Computed values

At the hybrid DFT (HSE06) level, tetragonal intermetallic NaSr3Pd (I4mm) (remark: without LO-TO splitting) shows a top optical phonon of 138 cm-1.
According to MACE-MPA-0 (machine-learned potential), tetragonal ScPrOS2 (P4/nmm) (remark: without LO-TO splitting) has a top optical phonon of 548 cm-1.
According to MACE-MPA-0 (machine-learned potential), orthorhombic Sc5AsTe4 (Immm) (remark: without LO-TO splitting) has a top optical phonon of 231 cm-1.
At the DFT-PBEsol level, Ni4CoAl5 (P4/mmm) (remark: without LO-TO splitting) shows a top optical phonon of 373 cm-1.
At the DFT-PBEsol level, trigonal AlGa2As2Sb (P3m1) (remark: without LO-TO splitting) shows a top optical phonon of 369 cm-1.
At the DFT-PBEsol level, hexagonal KTaSe2 (potassium tantalum selenide) (P63/mmc) (remark: without LO-TO splitting) shows a top optical phonon of 267 cm-1.
According to DFT-PBEsol, orthorhombic ZnSnO2 (zinc tin oxide) (Pmmn) (remark: without LO-TO splitting) has a top optical phonon of 500 cm-1.
At the HSE06+D3 level, cubic CO2 (Pa-3) (P = 2 GPa) (remark: without LO-TO splitting) shows a top optical phonon of 2467 cm-1. In the lab, CO2 (alpha-CO2 (cubic), Pa-3) shows a highest zone-centre phonon of 2344 cm⁻¹ (film, 65 K, infrared transmission spectroscopy).
At the DFT (r2SCAN) level, hexagonal UFe3B2 (uranium iron boride) (P6/mmm) ((0001)-plane biaxial strain: +4.5%) (remark: without LO-TO splitting) shows a top optical phonon of 647 cm-1.
At the SevenNet-0 (machine-learned potential) level, trigonal Lu3PBi2 (P-3m1) (remark: without LO-TO splitting) shows a top optical phonon of 270 cm-1.
At the DFT-PBEsol level, rhombohedral intermetallic MnIr2Ga4 (R-3m) (remark: without LO-TO splitting) shows a top optical phonon of 248 cm-1.
According to SevenNet-0 (machine-learned potential), monoclinic HgAg2SiSTe3 (Cm) (remark: without LO-TO splitting) has a top optical phonon of 510 cm-1.
At the PET-OMAD-S (machine-learned potential) level, Ir4B (R-3m) (remark: without LO-TO splitting) shows a top optical phonon of 716 cm-1.
At the PET-OMat-S (machine-learned potential) level, tetragonal CdPb4S3Se2 (I4mm) (remark: without LO-TO splitting) shows a top optical phonon of 200 cm-1.
According to PET-OMat-S (machine-learned potential), tetragonal intermetallic IrPt5Cu4 (P4/mmm) (remark: without LO-TO splitting) has a top optical phonon of 219 cm-1.
At the SevenNet-l3i5 (machine-learned potential) level, hexagonal intermetallic NbNi7 (P-6m2) (remark: without LO-TO splitting) shows a top optical phonon of 287 cm-1.
At the DFT-PBEsol level, orthorhombic intermetallic SrLi2Pt (Cmcm) (remark: without LO-TO splitting) shows a top optical phonon of 381 cm-1.
According to PET-OMat-S (machine-learned potential), tetragonal La2Ni3MnGe4 (lanthanum nickel manganese germanide) (P-4m2) (remark: without LO-TO splitting) has a top optical phonon of 239 cm-1.
At the PET-OMAD-S (machine-learned potential) level, Hf2SiGe3 (C2) (remark: without LO-TO splitting) shows a top optical phonon of 309 cm-1.
At the BEEF-vdW level, tetragonal Pb2OSe (P4/nmm) (remark: without LO-TO splitting) shows a top optical phonon of 385 cm-1.
At the PET-OMat-S (machine-learned potential) level, rhombohedral V5C4N (R-3m) (remark: without LO-TO splitting) shows a top optical phonon of 725 cm-1.
At the PET-OMat-S (machine-learned potential) level, orthorhombic intermetallic MgCuSn2 (Cmcm) (remark: without LO-TO splitting) shows a top optical phonon of 159 cm-1.
At the DFT-PBEsol level, tetragonal Co2TiSi2 (cobalt titanium silicide) (I4/mmm) (remark: without LO-TO splitting) shows a top optical phonon of 563 cm-1.
At the SevenNet-0 (machine-learned potential) level, rhombohedral intermetallic CoCu2Ti4 (R-3m) (remark: without LO-TO splitting) shows a top optical phonon of 246 cm-1.
At the rVV10 level, orthorhombic C5H5NO3 (Pnma) (P = 2 GPa) (remark: without LO-TO splitting) shows a top optical phonon of 3145 cm-1.
At the MACE-MPA-0 (machine-learned potential) level, orthorhombic Al2AsSb (Aem2) (remark: without LO-TO splitting) shows a top optical phonon of 317 cm-1.
At the PET-MAD-S 1.6 (machine-learned potential) level, rhombohedral KNa2P (potassium sodium phosphide) (R3m) (remark: without LO-TO splitting) shows a top optical phonon of 241 cm-1.
According to PET-OMat-S (machine-learned potential), Zr3Ta5N6 (C2/m) (remark: without LO-TO splitting) has a top optical phonon of 600 cm-1.
At the DFT-PBEsol level, hexagonal intermetallic MnCo3 (P-6m2) (remark: doubtful; without LO-TO splitting) shows a top optical phonon of 308 cm-1.
According to MACE-MPA-0 (machine-learned potential), Be3Hg3SeTe5 (P3m1) (remark: without LO-TO splitting) has a top optical phonon of 489 cm-1.
At the PET-MAD-S 1.6 (machine-learned potential) level, monoclinic Ge2Hg2S3Te (Cm) (remark: without LO-TO splitting) shows a top optical phonon of 287 cm-1.
At the EAM (force field) level, CoNi5 (Cmmm) (remark: without LO-TO splitting) shows a top optical phonon of 319 cm-1.